Simulation summary

Task: estimate the DFT (r2SCAN) result for the Pd-Co compound Pd<sub>2</sub>Co<sub>3</sub> (I4/mmm, no. 139).
Answer: total magnetic moment per atom 1.27 Bohr magnetons per atom

Task: estimate the BLYP result for rhombohedral bismuth (remark: doubtful: it relaxed to a cell whose proportions differ from the given one's by over 8%).
Answer: V/N 41.8 Å³/atom
Experiment gives it a volume of 35.39 Å³/atom (diffraction).

Q: What does WC give for eta carbide (Fe<sub>2</sub>C)?
A: The density of states within about 0.2 eV of the Fermi energy is 0.816 states/eV per atom, the spin polarization P close to the Fermi level is -51.43 % and the maximum local spin moment is 1.561 Bohr magnetons.

Task: estimate the revPBE result for cesium silver indium chloride double perovskite (Fm-3m, no. 225) (under 1 GPa).
Answer: V/N 30.8 Å³/atom
Experiment gives Cs2AgInCl6 (Fm-3m) at ambient pressure a volume of 28.68 Å³/atom (213 K, diffraction).

Q: What does DFT (r2SCAN) give for WNb<sub>2</sub>CN<sub>2</sub> (I4mm, no. 107)?
A: The mass density is 10.41 g cm⁻³, the mean distance to the closest neighbouring atom is 2.121 angstrom, the lattice parameter a is 3.101 angstrom, the unit cell dimension c is 13.59 angstrom and the average distance from the W site to its 6 nearest neighbors is 2.257 angstrom.

Q: What does DFT-PBE give for the Ni-Pd compound NiPd (Pm-3m, no. 221)?
A: The density of states within about 0.2 eV of the Fermi energy is 1.469 states/eV per atom, the average Fermi velocity is 2.680 10⁵ m/s, the spin polarization P close to the Fermi level is -70.29 % and the maximum local spin moment is 0.879 Bohr magnetons.

Task: estimate the DFT-PBEsol result for the ruthenium cobalt nickel silicide RuCo<sub>2</sub>NiSi<sub>8</sub> (Cm, no. 8).
Answer: lattice parameter a 12.75 angstrom, cell length b 3.791 angstrom, unit cell dimension c 6.663 angstrom, mass density 5.253 g cm⁻³, mean distance to the closest neighbouring atom 2.314 angstrom and β (conventional cell) 99.44 degrees

Q: What does PW91 give for TaFeCaSrO<sub>6</sub> (F-43m, no. 216)?
A: The density of states within about 0.2 eV of the Fermi energy is 0.234 states/eV per atom, the spin polarization P close to the Fermi level is 6.13 % and the maximum local spin moment is 3.803 Bohr magnetons.

Task: estimate the r²SCAN+rVV10 result for ordered Sc<sub>0.8</sub>In<sub>0.2</sub>N (C2/m, no. 12).
Answer: reciprocal of the direction-averaged inverse hole effective mass 0.545 m0

Task: estimate the PET-OMat-S (machine-learned potential) result for half-Heusler CuMgSb.
Answer: V/N 20.2 Å³/atom
In experiments on it, the volume is 19.55 Å³/atom (diffraction).

Q: What does DFT-PBE give for ordered PbS<sub>0.75</sub>Se<sub>0.25</sub> (Cmmm, no. 65)?
A: The V/N is 27.8 Å³/atom.

Task: estimate the MACE-MPA-0 (machine-learned potential) result for rock-salt silver monofluoride (Fm-3m, no. 225) (+0.5% (110) biaxial strain).
Answer: V/N 16.0 Å³/atom
Measurements on unstrained AgF (Fm-3m) find a volume of 14.89 Å³/atom (diffraction).